Computed values

1. triclinic Li7Mn16O32 (P1, triclinic): r2SCAN+U V/N 10 Å³/atom
2. trigonal Mg2Zr3TiC2 (P3m1, trigonal): r2SCAN V/N 18 Å³/atom
3. CsPrHgSe3 (Cmcm): HSE06+D3 V/N 31 Å³/atom; vs expt.: volume 31.99 Å³/atom (153 K, diffraction)
4. Ca2AlTaO6 (P21/c): HSE06 V/N 11 Å³/atom
5. monoclinic calcium pyroniobate (Ca2Nb2O7) (P21, monoclinic), silver incorporated on the calcium sublattice (Ag(Ca)): the study of a defect (r2SCAN, against HSE06's band edges) defect formation energy E_f (EF at midgap, most favorable chemical potentials) 1.40 eV
6. NbVC2 (R-3m): r2SCAN density ρ 6.88 g/cm^3, signed distance to the hull of all other phases (positive above) 84 meV atom⁻¹, atomization energy per atom 7.12 eV atom⁻¹, Fermi-level density of states 0.39 per eV per atom
7. Cu2Cd Laves phase (P63/mmc): r2SCAN G-modulus 33 GPa, modulus of elasticity 90 GPa
8. cubic Ca6MoO8 (Fm-3m, cubic): r2SCAN+U V/N 14 Å³/atom
9. monoclinic Ca2Fe7O11 (11-2) surface (C2/m, monoclinic): r2SCAN+U (remark: with the H2O split) energy of adsorption of H2O -1.65 eV
10. rhombohedral CdAlAsSe (R3m, rhombohedral): HSE06 computed min. direct gap 1.96 eV, computed fundamental gap including spin–orbit effects 1.84 eV
11. Ba2AgTe4 (P-4m2), (111) surface: r2SCAN γ_surf 0.4 J m⁻²
12. orthorhombic MgNiSiO4 (Imma, orthorhombic): r2SCAN+U density ρ 4.45 g/cm^3, signed distance to the hull of all other phases (positive above) 30 meV atom⁻¹
13. Li2ZrO3 (C2/c), (11-3) surface: r2SCAN+rVV10 γ_surf 1.2 J m⁻²
14. trigonal CaGe4O9 (P321, trigonal), neutral oxygen vacancy (V(O)), O-rich limit: r2SCAN E_form 2.8 eV
15. tetragonal Mg7Hg8SnSi16As32 (I-4, tetragonal): HSEsol magnetic moment 0.0 μB/atom
16. cubic La3IrCd3 (211) surface (Fd-3m, cubic): r2SCAN γ_surf 0.9 J m⁻²